| Formula | Symmetry | Case | Functional | Remark | Result | measured |
|---|---|---|---|---|---|---|
| TlCuSe | P4/nmm | neutral Se-on-Tl antisite, 24-atom cell | rev-vdW-DF2 | doubtful | M_tot per cell 0.199 μ_B; largest single-site spin moment (m_max) 0.016 μ_B | - |
| ZnAg2AsS4 | I-4 | neutral Zn vacancy (V_Zn), 32-atom cell, μi = μi(pure element) | DFT-r2SCAN | - | formation energy E_f 1.12 eV | - |
| AlInN2 | Pmm2 | substitutional Cd impurity at the In site (Cd_In) (site 1 of 2), substituted fraction x = 1/12 | PET-OMat-S (machine-learned potential) | - | substitution energy 1.59 eV | - |
| Nb4W5 | I4/mmm | (100) surface, 19.2 Å film | r2SCAN+D3(BJ)-ATM | - | work function Φ 3.95 eV | - |
| Ca2Zn3Ga4Al | P-4m2 | neutral Zn vacancy (8-fold site), 30-atom cell, from the pure elements | DFT-HSE06 | doubtful: it includes the strain energy of another functional's geometry | formation energy E_f 1.36 eV | - |
| Sc3Mg5 | Cmmm | substitutional Zr impurity at the Sc site (Zr_Sc) (14-fold site), substituted fraction x = 1/12 | DFT (LDA) | - | N(E) within ~0.4 eV of EF 0.904 states/eV per atom | - |
| Sc5S7 | C2/m | substitutional Se impurity at the S site (Se_S) (site 4 of 4), substituted fraction x = 1/21 | vdW-DF-cx | doubtful: it includes the strain energy of another functional's geometry | substitution energy 0.73 eV | - |
| LaCu2GeSi | I4mm | In substituting for Si, 1 in 5 | DFT-r2SCAN | - | N(E) within ~0.4 eV of EF 0.306 states/eV per atom | - |
| Au3TiMg2 (110) surface | P4/mmm | 4.5 Å slab | DFT-HSE06 | - | magnetization M 0.37 μB/atom | - |
| In3AlMo2Sc | Fmm2 | - | DFT-r2SCAN | - | bulk modulus B0 126 GPa | - |
| Co4FeMn5 | P4/mmm | - | DFT-PBEsol | - | shear sound speed (polycrystalline) 3.619 km s⁻¹; elastic Debye temperature θD 540.4 K | - |
| CoAsTe (001) surface | P213 | 5.9 Å slab | DFT (LDA) | - | VBM depth below vacuum 4.82 eV | - |
| SnCuAu4Mg2 | R-3m | - | DFT-PBEsol | - | bulk modulus B0 106 GPa | - |
| distrontium copper trioxide | Immm | substitutional Pd impurity at the Cu site (Pd_Cu), substituted fraction x = 1/5 | DFT-HSE06 | doubtful: it includes the strain energy of another functional's geometry | substitution energy -0.60 eV | - |
| Cd4ZnSeTe4 | R3m | - | DFT-HSE06 | - | theoretical lowest direct band-gap energy E_dir 1.275 eV | - |
| W3Mo | Fm-3m | - | DFT-r2SCAN | - | mass density 16.97 g cm⁻³; average nearest-neighbor distance 2.740 Å; lattice parameter a 6.328 Å; mean interatomic distance between molybdenum and its 8 nearest neighbouring atoms 2.740 Å; mean interatomic distance between tungsten and its 8 nearest neighbouring atoms 2.740 Å | - |
| MnSn4 | Fmmm | neutral Mn interstitial, 30-atom cell | PBEsol+DMFT | - | max. long-lived d moment (PM state) 2.687 μ_B; maximum instantaneous local moment of a d shell 3.056 μ_B | - |
| sodium manganate(VII) | P21/c | - | DD-RSH-CAM | - | theoretical largest energy gap near the Fermi level 5.937 eV; theoretical occupied-unoccupied gap 5.937 eV | - |
| Cd5Se3Te2 | I-4m2 | - | DFT-HSE06 | - | theoretical largest energy gap near the Fermi level 1.388 eV; theoretical occupied-unoccupied gap 1.388 eV | CdSe0.6Te0.4 (hexagonal, P63mc): band gap 1.55 eV (film, optical absorption) |
| Al3Zr5 (101) surface | I4/mcm | 7.2 Å slab | MACE-MPA-0 (machine-learned potential) | - | surface energy 1.61 J/m² | - |
| TaMo2B2 | P4/mbm | (100) surface, 6.1 Å film | v2-sregTM | - | N(E) within ~0.2 eV of EF 0.736 states/eV per atom | - |
| Sn6Ta6La | P6/mmm | neutral Sn vacancy (V_Sn) (site 3 of 3), supercell size: 26 atoms | HISS | - | N(E) within ~0.4 eV of EF 0.319 states/eV per atom | - |
| Ir3Cr (0001) surface | P63/mmc | 8.5 Å slab | DFT (LDA) | - | spin polarization near EF 10.32 %; largest single-site spin moment (m_max) 1.648 μ_B | - |
| SnZnRhRu | F-43m | neutral Sn-on-Rh antisite (Sn_Rh), 32-atom cell, μi = μi(pure element) | DFT-HSE06 | doubtful: it includes the strain energy of another functional's geometry | formation energy E_f 3.39 eV | - |
| NiVGe (110) surface | P21/m | 11.3 Å slab | DFT-PBEsol | - | N(E) within ~0.2 eV of EF 0.871 states/eV per atom | - |
| MnFe4Pt3Ni2 | C2/m | Co substituting for Ni, 1 in 6 | BEEF-vdW | doubtful: it includes the strain energy of another functional's geometry | substitution energy 0.47 eV | - |
| HfRu2FeC | P4/mmm | neutral Ru vacancy, 30-atom cell, from the pure elements | DFT-PBEsol | doubtful | formation energy E_f 1.50 eV | - |
| La2STe2 | Cmc21 | (110) surface, 8.7 Å film | PBEsol+D3(BJ) | - | conduction band minimum below the vacuum level 3.79 eV | - |
| Zn8NbTi3 | P3m1 | substitutional Al impurity at the Zn site (Al_Zn) (site 1 of 4), substituted fraction x = 1/24 | DFT-PBEsol | - | substitution energy -0.36 eV | - |
| NiRhNb6 | Pm-3 | neutral Nb-on-Ni antisite (Nb_Ni), 32-atom cell, μi = μi(pure element) | PET-OMat-S (machine-learned potential) | - | formation energy E_f 0.53 eV | - |
| Co5Rh2Ir | I4/mmm | - | DFT-PBEsol | - | N(E) within ~0.4 eV of EF 1.430 states/eV per atom; spin polarization near EF -19.90 %; largest single-site spin moment (m_max) 1.816 μ_B | - |
| CoRh5Mg2B2 | P4/mbm | - | DFT-r2SCAN | - | N(E) within ~0.4 eV of EF 0.404 states/eV per atom; spin polarization near EF -22.72 %; largest single-site spin moment (m_max) 2.324 μ_B | - |